wurtzite zinc(II) oxide in P6₃mc, hexagonal, (101̄0) face, 5.6 Å thick film; DFT-LDA; conduction band minimum below the vacuum level 4.74 eV; vs measured: electron affinity = 4.6 eV ((10-10) face)
Hf₂CH in R3̄m, rhombohedral, (112̄0) face, 4.9 Å thick film; GGA-PBEsol; surface formation energy 2.87 J/m2